{"formula": "ordered AlAs0.5Sb0.5", "sg": "P-4m2", "xc": "PBEsol", "lattice parameter a [Å]": 4.188, "unit cell dimension c [Å]": 5.931, "density ρ [g/cm3]": 4.002, "mean nearest-neighbour (NN) spacing [Å]": 2.534, "average bond length from As to its 4 closest atoms [Å]": 2.501}
{"formula": "Ge3Sn", "sg": "P3m1", "case": "Al substituting for Ge (next to 1 Ge and 3 Sn), 1 in 27", "xc": "PBE", "lattice parameter a [Å]": 4.210, "unit cell dimension c [Å]": 7.007, "⟨dNN⟩ (dopant site, 4-fold coordination) [Å]": 2.597, "per-atom volume change ΔV/V0 [%]": 0.060}
{"formula": "ordered Hg0.125Zn0.875Te", "sg": "Pm", "xc": "PBEsol", "lattice parameter a [Å]": 7.503, "unit-cell edge length b [Å]": 4.332, "unit cell dimension c [Å]": 14.37, "interaxial angle β in the conventional cell [degrees]": 100.0}
{"formula": "MnSbSe2I", "sg": "C2/m", "xc": "r2SCAN", "lattice parameter a [Å]": 13.47, "unit-cell edge length b [Å]": 4.044, "unit cell dimension c [Å]": 10.26, "experiment": "a = 13.319, b = 4.036, c = 10.105 Å (153 K, X-ray diffraction, on the paper's own axes)"}
{"formula": "Ge11Si", "sg": "P1", "case": "Sb(Ge) (site 7 of 11), substituted fraction x = 1/22", "xc": "PBE", "lattice parameter a [Å]": 4.121, "unit-cell edge length b [Å]": 7.099, "unit cell dimension c [Å]": 10.79, "⟨dNN⟩ (dopant site, 4-fold coordination) [Å]": 2.673, "per-atom volume change ΔV/V0 [%]": 3.316}
{"formula": "TiCrO4", "sg": "Cmmm", "xc": "PBE", "lattice parameter a [Å]": 6.449, "unit-cell edge length b [Å]": 6.482, "unit cell dimension c [Å]": 2.935}
{"formula": "Hf2SnS3Se3", "case": "Te(Se) (site 3 of 3) in a sheet, substituted fraction x = 1/9", "xc": "PBE", "lattice parameter a [Å]": 3.748, "unit-cell edge length b [Å]": 19.50, "height difference Δz between the highest and lowest atoms [Å]": 3.553, "⟨dNN⟩ (dopant site, 3-fold coordination) [Å]": 2.921, "ΔA_atom/A_atom [%]": 0.704}
{"formula": "hexagonal MoTe2", "case": "Sb(Te), 6.25% Sb doping", "xc": "r2SCAN+rVV10", "lattice parameter a [Å]": 3.559, "unit cell dimension c [Å]": 13.85, "⟨dNN⟩ (dopant site, 3-fold coordination) [Å]": 2.736, "per-atom volume change ΔV/V0 [%]": -1.784}
{"formula": "ordered BiSbS0.5Te2.5", "sg": "Pm", "case": "Cl(S), substituted fraction x = 1/4", "xc": "r2SCAN+D3(BJ)", "lattice parameter a [Å]": 7.401, "unit-cell edge length b [Å]": 4.351, "unit cell dimension c [Å]": 10.51, "⟨dNN⟩ (dopant site, 3-fold coordination) [Å]": 3.012, "per-atom volume change ΔV/V0 [%]": 0.465}
{"formula": "MnTiO3", "sg": "R3c", "case": "Cr(Mn), substituted fraction x = 1/8", "xc": "PBEsol", "lattice parameter a [Å]": 5.077, "unit cell dimension c [Å]": 13.83, "⟨dNN⟩ (dopant site, 6-fold coordination) [Å]": 1.994, "per-atom volume change ΔV/V0 [%]": -0.765}
{"formula": "LiOsO3", "sg": "R-3c", "xc": "PBEsol", "lattice parameter a [Å]": 5.091, "unit cell dimension c [Å]": 13.00, "density ρ [g/cm3]": 8.368, "mean nearest-neighbour (NN) spacing [Å]": 1.909, "shortest interatomic contact [Å]": 1.903, "experiment": "a = 5.07, c = 13.224 Å (centrosymmetric R-3c, 300 K, neutron diffraction)"}
{"formula": "VSiC2", "sg": "R3m", "xc": "PBEsol", "lattice parameter a [Å]": 3.089, "unit cell dimension c [Å]": 15.78, "density ρ [g/cm3]": 3.937, "mean nearest-neighbour (NN) spacing [Å]": 1.904, "shortest interatomic contact [Å]": 1.874}
{"formula": "ordered In0.4Ga0.6As0.8Sb0.2", "sg": "R3m", "xc": "r2SCAN", "lattice parameter a [Å]": 4.202, "unit cell dimension c [Å]": 51.53, "density ρ [g/cm3]": 5.438, "mean nearest-neighbour (NN) spacing [Å]": 2.507, "shortest interatomic contact [Å]": 2.443}
{"formula": "InGa2P3", "sg": "I-4m2", "case": "Si substituting for Ga, 1 in 10", "xc": "PBEsol", "lattice parameter a [Å]": 3.954, "unit cell dimension c [Å]": 16.68, "⟨dNN⟩ (dopant site, 4-fold coordination) [Å]": 2.293, "per-atom volume change ΔV/V0 [%]": -0.146}
{"formula": "wurtzite MgTe", "case": "S(Te), substituted fraction x = 1/18", "xc": "r2SCAN", "lattice parameter a [Å]": 4.540, "unit cell dimension c [Å]": 7.393, "⟨dNN⟩ (dopant site, 4-fold coordination) [Å]": 2.516, "per-atom volume change ΔV/V0 [%]": -2.171}
{"formula": "ordered Hf0.5Ti0.5N", "sg": "C2/m", "case": "W(Hf), 25% W doping", "xc": "PBEsol", "lattice parameter a [Å]": 10.15, "unit-cell edge length b [Å]": 3.069, "unit cell dimension c [Å]": 5.324, "⟨dNN⟩ (dopant site, 6-fold coordination) [Å]": 2.190, "per-atom volume change ΔV/V0 [%]": -2.017}